PBE gives a neutral strontium-on-barium antisite defect in cubic ordered Ba0.5Sr0.5Hf0.5Ti0.5O3 [F-43m] (40-atom cell, from the pure elements) a formation enthalpy of -0.1 eV.

r2SCAN gives a neutral tantalum self-interstitial in orthorhombic ordered TaAs0.5P0.5 [Imm2] (36-atom cell) a density of states within about 0.4 eV of the Fermi energy of 0.279 states/eV per atom.

PBE predicts that a free-standing 2D crystal of CdNiO2 has a lattice parameter a of 2.978 angstrom, an average nearest-neighbor distance of 2.106 angstrom, a distance between the outermost atomic planes of 0.000 angstrom, a mean nearest-neighbour (NN) distance of nickel for a coordination number of 4 of 2.106 angstrom and a mean nearest-neighbour (NN) distance of cadmium for a coordination number of 4 of 2.106 angstrom.

PBE gives a (10-10) slab of hexagonal ordered Sn0.25Si0.25Ge0.5 [P6_3mc] (10.7 Å film, hydrogen-capped) an ionization potential of 4.4 eV.

As measured, YTiO3 (Pnma) has a volume of 11.55 Å³/atom (293 K, diffraction). PBE predicts that perovskite YTiO3 has a mean atomic volume of 12 A^3/atom.

PBE+D3(BJ) predicts that a (110) slab of zinc-blende MgSe (12.6 Å film) has an electron affinity of 3.5 eV.

PBEsol predicts that a free-standing 2D crystal of Sn2Ge2H (with Cl for the outermost H) has an average nearest-neighbor distance of 2.449 angstrom, a distance between the outermost atomic planes of 15.85 angstrom and a nearest-neighbor distance between a substituted site and the rest of the film of 2.332 angstrom.

r2SCAN+D3(BJ) predicts that bismuth at the tin position (next to 3 S and 3 Se) in trigonal TiSn2S3Se3 [P3m1] (12.5% Bi) has a density of states within about 0.4 eV of the Fermi energy of 0.139 states/eV per atom.

LDA gives neutral nitrogen at an interstitial site in cubic NbC (54-atom cell, C-rich) (remark: doubtful: it includes the strain energy of another functional's geometry) a formation enthalpy of 2.1 eV.

PBEsol predicts that the (11-20) surface of HgGaAlO4 [R3m] (7.8 Å film) has an electron affinity of 5.5 eV.

r2SCAN gives a free-standing 2D crystal of ordered Mo0.75W0.25STe a formation enthalpy of -0.5 eV per atom.

PBEsol gives trigonal Rb2Hg7 [P-3m1] a formation enthalpy of -0.2 eV per atom.

LDA gives the (0001) surface of TiW2 [P-3m1] (8.2 Å film) a density of states within about 0.2 eV of the Fermi energy of 0.921 states/eV per atom.

PBE+D3(BJ) gives neutral nitrogen at an interstitial site in trigonal LiTi3Se6 [P-3m1] (30-atom cell) a maximum atomic displacement in the host lattice of 0.720 angstrom.

PBE+D3(BJ) predicts that a neutral vacant sulfur site (site 4 of 5) in monoclinic TaMo3S5Te3 [Pm] (24-atom cell) has an average displacement of first-nearest-neighbor atoms away from the defect site of -0.112 angstrom and a maximum atomic displacement in the host lattice of 0.244 angstrom.

Experimentally, InP (cubic, F-43m) has an electron affinity of 4.38 eV. r2SCAN predicts that a (11-20) slab of wurtzite InP [P6_3mc] (8.4 Å film) has an electron affinity of 3.8 eV.

r2SCAN predicts that Cu substituting for Ni in Co2NiSi6 [C2/m] (1 in 4) has a density of states within about 0.4 eV of the Fermi energy of 0.198 states/eV per atom.

Experiment gives bulk In2O3 (corundum (α), R-3c) an optical gap of 3.7 eV. r2SCAN predicts that a (0001) slab of corundum-type In2O3 [R-3c] (12.3 Å film) has a calculated band gap E_g of 1.8 eV.

PBEsol predicts that TaNb5CN2 [Cm] (remark: doubtful: it includes the strain energy of another functional's geometry) has a ΔE_mix vs. P-31m Ta6CN2 and P-31m Nb6CN2 of -2.677 meV atom⁻¹.

PBEsol predicts that orthorhombic InGa2P2As [Imm2] has a lattice parameter a of 3.977 angstrom, a unit cell dimension b of 3.994 angstrom and a unit cell dimension c of 17.07 angstrom.

PBEsol predicts that tetragonal LaYV2O8 [I-4m2] (remark: doubtful) has a hole eff. mass (directional harmonic avg.) of 1.510 m₀.

PBE predicts that hexagonal RbZnBr3 [P6_3/mmc] has a formation enthalpy of -1.3 eV per atom.

PBEsol predicts that a (100) slab of orthorhombic Li2GeO3 [Cmc2_1] (4.8 Å film) has a surface energy of 0.6 J/m².

vdW-DF-cx gives a neutral vacant strontium site in cubic SrPd3O4 [Pm-3n] (32-atom cell) a density of states within about 0.4 eV of the Fermi energy of 0.524 states/eV per atom.